First-principles data

HfPdAgCd (space group F4̄3m, no. 216) by HSE06 -> theoretical bandgap energy 0.00 eV
marcasite-type ruthenium dinitride, at 6 GPa by HSE06 -> theoretical bandgap energy 0.00 eV
NiCu5 (space group C2/m) by optB88-vdW -> theoretical bandgap energy 0.00 eV
Ca5Ga (space group P4/mmm) by PBEsol -> theoretical bandgap energy 0.00 eV
Mg₂CdZnO₄ (space group P4mm, no. 99) by B3LYP -> theoretical bandgap energy 2.54 eV
Cs3FCl2 (space group P-3m1) by HSE06 -> theoretical bandgap energy 6.30 eV
CdSc2InN (space group P4/mmm) by HSE06 -> theoretical bandgap energy 0.00 eV
MgBeGe2P4 (space group I-4), -2% biaxial strain in the (110) plane by r2SCAN -> theoretical bandgap energy 1.26 eV
In3AlP3Sb (space group R3m) by SCAN -> theoretical bandgap energy 0.00 eV
NaRhS2 (space group P-3m1) by B1WC -> theoretical bandgap energy 2.05 eV
KTlTeSe4 (space group Cm) by MN12-SX -> theoretical bandgap energy 1.49 eV
AgHgBiF₆ (space group P3, no. 143) by GW (G₀W₀@HSE06) -> theoretical bandgap energy 5.04 eV
Cd₅HgSe₄Te₂ (space group P3m1, no. 156), +4.5% uniaxial strain along [11-20], other dimensions held by PBEsol -> theoretical bandgap energy 0.00 eV
NiAg₃ (space group C2/m, no. 12) by r2SCAN -> theoretical bandgap energy 0.00 eV
Hf₃Sn₂S₅Se₅ (space group P3m1, no. 156) by B1WC -> theoretical bandgap energy 1.11 eV
Mg₂Cd₂S₃Te (space group R3m, no. 160) by r2SCAN -> theoretical bandgap energy 0.98 eV
Mo4Pt3Ir (space group Cmm2) by HSE06 -> theoretical bandgap energy 0.00 eV
InGa₃As₄ (space group Pm, no. 6) by PBE0 -> theoretical bandgap energy 1.46 eV; vs lab value: In0.25Ga0.75As (alloy, F-43m): band gap 1.18 eV (film, strained on GaAs, optical measurement)
Cs2CaCl4 (space group I4/mmm) by BEEF-vdW -> theoretical bandgap energy 4.95 eV
B₄PAsSb₂ (space group R3m, no. 160), +1% uniaxial strain along [11-20], other dimensions held by HSE06 -> theoretical bandgap energy 1.04 eV
cubic indium nitride by HSEsol -> theoretical bandgap energy 0.42 eV; vs lab value: band gap 0.61 eV (zincblende, direct)
silver(I) arsenate (space group P4̄3n, no. 218), +1% biaxial strain in the (001) plane by r2SCAN (remark: doubtful: the gap is so narrow that the bands may be crossed or inverted) -> theoretical bandgap energy 0.09 eV; vs lab value: unstrained Ag3AsO4 (P-43n): band gap 1.6 eV (powder)
Mg₃SSe₂ (space group Immm, no. 71), -1% biaxial strain in the (001) plane by SOGGA11 -> theoretical bandgap energy 2.17 eV
Sc4AlC2Sb (space group P-6m2) by HSE06 -> theoretical bandgap energy 0.00 eV
NaYSe₂ (space group P3̄m1, no. 164) by LDA+SOC -> theoretical bandgap energy 1.55 eV
cesium alanate (space group F4̄3m, no. 216) by HSE06 -> theoretical bandgap energy 5.74 eV
fergusonite lanthanum niobate, -1.2% biaxial strain in the (001) plane by HSE06 -> theoretical bandgap energy 5.26 eV; vs lab value: LaNbO4 (C2/c): optical gap 4.35 eV (from a fit that allows for excitons, at an unstated temperature, by diffuse reflectance, on a powder)
Sr₂HfZrO₆ (space group I4/m, no. 87) by evGW0@r²SCAN -> theoretical bandgap energy 6.05 eV
TaMo₂N (space group Cmmm, no. 65) by MS1 -> theoretical bandgap energy 0.00 eV
Ti₂Zn₂InGa (space group P6̄m2, no. 187) by SCAN -> theoretical bandgap energy 0.00 eV
In₅Sn (space group C2/m, no. 12) by HSE12s -> theoretical bandgap energy 0.00 eV
Na₂InGaTe₄ (space group I4̄, no. 82) by HISS -> theoretical bandgap energy 2.51 eV